Computed values

formula, symmetry, system, experiment, method, remark, result
orthorhombic AlGaPAs, Pmm2, +0.5% biaxial strain in the (001) plane, -, MACE-MPA-0 (machine-learned potential), -, atomic volume 22 Å3/atom
trigonal ordered Sn0.75Si0.25, P3m1, -2% biaxial strain in the (0001) plane, -, HSE03, "doubtful: the step to a band edge, which was taken from another method's bands, may not hold here", calculated energy band gap 0.2 eV
rhombohedral ordered Ba0.5Ca0.5F2, R-3m, -0.75% biaxial strain in the (11-20) plane, -, MACE-MPA-0 (machine-learned potential), -, atomic volume 17 Å3/atom
cubic Ru2BaSrO6, Fm-3m, -3% biaxial strain in the (001) plane, -, SevenNet-0 (machine-learned potential), -, strain-induced change in total energy 14.24 meV per atom; mean in-plane normal stress in the tension-positive convention -6.274 GPa
AlV2O4, Fd-3m, started as Imma, -, HSE06, not the ground state, calculated energy band gap 0.0 eV
cubic TaNbSrKO6, F-43m, -, -, revTPSS, -, calculated energy band gap 0.0 eV
tetragonal TiZrBa2O6, P4/mmm, -1.5% uniaxial strain along [110], -, PBEsol, -, atomic volume 14 Å3/atom
Ga3Al2P4As, R3m, -, -, PBE, -, formation energy -0.5 eV/atom
trigonal Cd2ZnS2Se, P3m1, -, -, PET-OMat-S (machine-learned potential), -, wavenumber of the lowest-lying optical phonon at the Brillouin zone centre (negative if imaginary) 37.91 cm⁻¹
orthorhombic NiPdSi2, Pmm2, -0.75% uniaxial strain along [001], -, PBE, doubtful, calculated energy band gap 0.0 eV
tetragonal ordered In0.5Ga0.5N, P-4m2, -3% biaxial strain in the (001) plane, "In0.5Ga0.5N (alloy, wurtzite, P63mc): band gap = 1.75 eV (film, 295 K, optical absorption)", PBEsol, -, calculated energy band gap 0.3 eV
tetragonal Ni2PtCoCu4, P4mm, -, -, PBE, -, calculated energy band gap 0.0 eV
tetragonal TiBe12, I4/mmm, -, -, PBE, -, formation energy -0.2 eV/atom
CaCl2, Fm-3m, -, "CaCl2 (Pnnm): band gap = 10.5 eV (single crystal, XPS and quantum yield)", GW (G0W0@PBE), -, calculated smallest valence-to-conduction band gap at the same k-point 7.916 eV
trigonal ordered Cs0.5K0.5Br, P-3m1, -, -, PBE, -, m_e* 0.39 m_0
monoclinic ordered Si0.5Ge2.5P4, Pm, -, -, PET-MAD-S 1.6 (machine-learned potential), -, formation energy 0.2 eV/atom
MoSe2, -, "sheet, -2.4% uniaxial strain in its plane, at right angles to a shortest lattice vector", -, PBEsol, without LO-TO splitting, highest Γ-point phonon frequency 358 cm⁻¹
orthorhombic NiFe5, Cmmm, +0.75% biaxial strain in the (001) plane, -, PBE, -, atomic volume 12 Å3/atom
Cd3Zn2O5, R-3m, -, -, PBE, -, formation energy -1.1 eV/atom
tetragonal SnTiBa2O6, P4/mmm, +3% uniaxial strain along [110], -, LAK, doubtful, direction-averaged hole mass m_h (harmonic mean) 1.320 m_0
tetragonal ordered In0.5Ga0.5Se, P4/mmm, -, -, WC+SOC, -, electronic density of states near the Fermi level (within about 0.2 eV) 0.426 states/eV per atom
Ga5PAs4, I-4, +1.5% biaxial strain in the (001) plane, "unstrained GaP0.2As0.8 (alloy, F-43m): band gap = 1.65 eV (300 K, direct, electroreflectance)", PBE0, -, calculated energy band gap 1.7 eV
wurtzite CdS, P6_3mc, -, volume = 25.12 Å³/atom (diffraction), PBE, -, atomic volume 26 Å3/atom
triclinic Bi3AsO7, P-1, +0.5% biaxial strain in the (001) plane, -, PBE, -, atomic volume 15 Å3/atom
orthorhombic MnGdSb3, Pbcm, -, -, PBE+U, -, formation energy -0.5 eV/atom
DyRh3C, Pm-3m, -, -, MACE-MPA-0 (machine-learned potential), -, atomic volume 14 Å3/atom
cubic Hg3Au, Pm-3n, -, -, PBE, -, formation energy 0.1 eV/atom
cubic Ga2CoRu, Fm-3m, -, -, PET-OMAD-S (machine-learned potential), -, longitudinal sound speed in the polycrystalline material 5.580 km/s; transverse acoustic velocity v_T in polycrystalline form 2.911 km/s; θ_D from the mean sound velocity 418.4 K
TiMo2, I4/mmm, -, -, PBE, -, (ρλ)_ab 6.219 10⁻¹⁶ Ω m²; ρ_0 × λ (∥ c) 14.68 10⁻¹⁶ Ω m²; Poisson's ratio ν_H in the Hill approximation 0.306; longitudinal sound speed in the polycrystalline material 6.090 km/s; transverse acoustic velocity v_T in polycrystalline form 3.222 km/s; θ_D from the mean sound velocity 426.8 K
fcc Rh, -, -, "plasma energy = 5.19 eV (from infrared Drude fit, optical); Rh (Fm-3m): product of resistivity and mean free path = 4.5 10⁻¹⁶ Ω m² (film, by Fuchs' model, Fuchs-Sondheimer fit of resistivity against thickness)", AM05, -, electronic density of states near the Fermi level (within about 0.2 eV) 1.408 states/eV per atom; average band velocity magnitude at E_F 5.752 10⁵ m/s; direction-averaged Drude plasma frequency 9.807 eV; direction-averaged ρλ 3.296 10⁻¹⁶ Ω m²
orthorhombic Sn5Co6Tm3, Immm, -, -, PBE, -, atomic volume 18 Å3/atom
Nb2Se3Te, P-3m1, P-3m1 order with 20% unlike pairs, -, PBE, doubtful: it includes the strain energy of another functional's geometry, formation energy -0.7 eV/atom